Computed values

| crystal | symmetry | system | experiment | method | remark | result |
|---|---|---|---|---|---|---|
| copper bismuth oxide CuBiO2 | P21/m | -1.5% biaxial strain in the (001) plane | - | DFT (PBEsol) | doubtful | mean electronic relative permittivity 7.450; long-wavelength refractive index (mean over directions) 2.730 |
| LiGeBiTe3 | P3m1 | - | - | GAM | doubtful | mean electronic relative permittivity 15.51; long-wavelength refractive index (mean over directions) 3.938 |
| Al5PAs2Sb2 | I-4m2 | - | - | DFT (PBEsol) | doubtful | mean electronic relative permittivity 10.66; long-wavelength refractive index (mean over directions) 3.265 |
| Ba2MgUO6 | Fm-3m | +1% biaxial strain in the (111) plane | - | PBEsol+D4 | - | mean electronic relative permittivity 4.387; long-wavelength refractive index (mean over directions) 2.094; birefringence (extraordinary less ordinary index) -0.004 |
| Mn4Si7 | P-4c2 | - | - | r2SCAN meta-GGA | doubtful | mean electronic relative permittivity 25.10; long-wavelength refractive index (mean over directions) 5.010 |
| RbZnP | P-6m2 | - | - | DFT (PBEsol) | doubtful | mean electronic relative permittivity 8.261; long-wavelength refractive index (mean over directions) 2.874 |
| GaAlPAs | P3m1 | +3% biaxial strain in the (0001) plane | - | DFT (PBEsol) | doubtful | mean electronic relative permittivity 11.32; long-wavelength refractive index (mean over directions) 3.365 |
| Cd2Be2SeTe3 | P3m1 | - | - | DFT (PBEsol) | doubtful | mean electronic relative permittivity 8.242; long-wavelength refractive index (mean over directions) 2.871 |
| lithium gold aluminum selenide LiAuAl2Se4 | I-42m | - | - | DFT (PBEsol) | doubtful | mean electronic relative permittivity 6.975; long-wavelength refractive index (mean over directions) 2.641 |
| gallium aluminum arsenide GaAl3As4 | R3m | - | Al0.75Ga0.25As (alloy, F-43m): refractive index = 3.027 (film, at 1550 nm, m-line grating coupling) | DFT (PBEsol) | doubtful | mean electronic relative permittivity 10.56; long-wavelength refractive index (mean over directions) 3.250 |
| beryllium zinc sulfide BeZn3S4 | P-43m | - | - | AK13 | - | mean electronic relative permittivity 4.767; long-wavelength refractive index (mean over directions) 2.183; birefringence (extraordinary less ordinary index) 0.000 |
| Cs3VTe4 | I-43m | - | - | DFT (PBEsol) | doubtful | mean electronic relative permittivity 5.541; long-wavelength refractive index (mean over directions) 2.354 |
| tetragonal strontium titanate | - | - | SrTiO3 (Pm-3m): refractive index = 2.409 (single crystal, at 589 nm); SrTiO3 (cubic perovskite, Pm-3m): electronic permittivity = 5.1 (single crystal, ellipsometry) | DFT (PBEsol) | - | mean electronic relative permittivity 6.374; long-wavelength refractive index (mean over directions) 2.525 |
| sellaite (magnesium fluoride) | - | - | electronic permittivity = 1.91 (rutile), refractive index = 1.385 (at 546 nm), size of the birefringence = 0.012 (single crystal, at 589.3 nm) | r²SCAN+D3(BJ)-ATM | - | mean electronic relative permittivity 1.952; long-wavelength refractive index (mean over directions) 1.397; birefringence (extraordinary less ordinary index) 0.013 |
| C13H11Br2N2Sb | Cm | - | - | r²SCAN+D3(BJ) | - | mean electronic relative permittivity 3.227; long-wavelength refractive index (mean over directions) 1.796 |
| LiO4Cl | P42/nmc | - | - | DFT (PBEsol) | - | mean electronic relative permittivity 2.111; long-wavelength refractive index (mean over directions) 1.453; birefringence (extraordinary less ordinary index) 0.049 |
| hafnium germanate (HfGeO4) | Cmmm | - | - | DFT (PBEsol) | - | mean electronic relative permittivity 4.688; long-wavelength refractive index (mean over directions) 2.165 |
| Pb4SnSTe4 | I4/mmm | - | - | EV93 | doubtful | mean electronic relative permittivity 22.72; long-wavelength refractive index (mean over directions) 4.767 |
| mercury zinc telluride HgZn3Te4 | I-42m | - | - | DFT (PBEsol) | doubtful | mean electronic relative permittivity 11.14; long-wavelength refractive index (mean over directions) 3.338 |
| lithium indium gallium selenide Li2InGaSe4 | I-42m | - | - | DFT (PBEsol) | doubtful | mean electronic relative permittivity 7.442; long-wavelength refractive index (mean over directions) 2.728 |
| cadmium zinc selenide Cd3ZnSe4 | P-43m | on the lattice of Cd3ZnS4 | - | DFT (PBEsol) | doubtful | mean electronic relative permittivity 7.681; long-wavelength refractive index (mean over directions) 2.771 |
| magnesium lead tin sulfide MgPb2SnS4 | C2/m | - | - | DFT (PBEsol) | doubtful | mean electronic relative permittivity 14.74; long-wavelength refractive index (mean over directions) 3.840 |
| magnesium cadmium zinc oxide Mg2CdZnO4 | P3m1 | -1.2% biaxial strain in the (0001) plane | - | r2SCAN meta-GGA | doubtful | mean electronic relative permittivity 3.777; long-wavelength refractive index (mean over directions) 1.944 |
| CaLaPTe | R3m | - | - | SG4 | doubtful | mean electronic relative permittivity 10.37; long-wavelength refractive index (mean over directions) 3.220 |